Ni2CuAl (I4/mmm), biaxially strained by -1% in the (001) plane / PET-OMat-S (machine-learned potential) / volume 11.5 Å³ per atom
GaNbO4 (Pnc2) / r2SCAN meta-GGA / volume 10.6 Å³ per atom [expt.: GaNbO4 (C2): volume = 12.59 Å³/atom (diffraction)]
Ca2GaSbO6 (I4/m) / r2SCAN+D3(BJ) / energy of formation -2.52 eV per atom
As4Se3Te3 (Cm) / PET-OMAD-S+D3(BJ) (machine-learned potential) / volume 23.4 Å³ per atom
Ga3P2As (P3m1) / DFT (PBEsol) / volume 20.9 Å³ per atom
In4AlN5 (Imm2), +2.4% uniaxial strain along [010] / SevenNet-l3i5 (machine-learned potential) / lowest optical phonon at the zone centre (negative if imaginary) 80.84 cm⁻¹
Hg3Al3S3IBr2 (P31m) / DFT (PBEsol) (remark: doubtful) / mean electronic relative permittivity 7.027 / long-wavelength refractive index (mean over directions) 2.651
Mo3Nb3Pt2 (R32) / HSE06 hybrid DFT (remark: doubtful: it includes the strain energy of another functional's geometry) / energy of formation -0.31 eV per atom
WMn2 (Fd-3m) / r2SCAN meta-GGA / density 13.39 g/cm³ / mean distance to the nearest neighbour 2.479 Å / lattice constant a 6.629 Å / mean distance from the Mn site to its 6 nearest neighbours 2.344 Å
In4BAs2PSb2 (Cm) / DFT (PBEsol) / shear modulus (Hill average) 30.00 GPa / Young's modulus (Hill average) 77.01 GPa / highest zone-centre vibration of the computed cell 573.0 cm⁻¹ / energy of mixing from In4BAs3Sb2 and In4BP3Sb2 in the Cm structure 5.018 meV/atom / Poisson's ratio (Hill average) 0.284 / Vickers hardness (empirical estimate) 4.529 GPa
CaAg2In (I4/mmm) / optB88-vdW / density of states within about 0.4 eV of the Fermi level 0.426 states/eV per atom
LaMn2Ge2N (Cmmm) / r2SCAN meta-GGA / net moment 0.00 μB per atom
AuIn2 (Fm-3m), +1.6% uniaxial strain along [111], other dimensions held / r2SCAN meta-GGA / mean distance to the nearest neighbour 2.858 Å / shortest distance from Au to its first shell of neighbours 2.858 Å / longest distance from Au to its first shell of neighbours 2.875 Å
SrSb2SnO6 (R3) / r2SCAN meta-GGA (remark: doubtful) / elastic Debye temperature 267.0 K
AuH4WNS4 (I-4) / DFT-LDA (remark: without LO-TO splitting) / top optical phonon 3164 cm⁻¹
InGa2AlP4 (C2/m) / r2SCAN meta-GGA / volume 17.8 Å³ per atom
Ag2CdGeSe2Te2 (C2) / DFT (PBEsol) / volume 28.3 Å³ per atom
SnGeSi (C2/m), biaxially strained by -2.4% in the (100) plane / GFN1-xTB (tight binding) (remark: without LO-TO splitting) / top optical phonon 484 cm⁻¹
Sn3S2Se4 (Cm) / HSE06+D3(BJ) / computed band gap 1.46 eV
Rh2CuGe (Fm-3m) / HSE06 hybrid DFT / density of states within about 0.2 eV of the Fermi level 0.280 states/eV per atom / mean Fermi velocity 7.351 10⁵ m/s
LaGeNO2 (Imma) / mBJ / mean electron mass 0.54 electron masses
TiHfWC3 (Imm2) / DFT (PBEsol) / volume 10.7 Å³ per atom
Tl2BaCd2O4 (C2/m) / MACE-MPA-0+D3(BJ) (machine-learned potential) / bulk modulus 31 GPa
LiC2HO2 (P-1), uniaxial strain ε = +1.5% along [100] / DFT (PBEsol) / lowest optical phonon at the zone centre (negative if imaginary) 101.9 cm⁻¹ / mean electronic relative permittivity 2.770 / long-wavelength refractive index (mean over directions) 1.664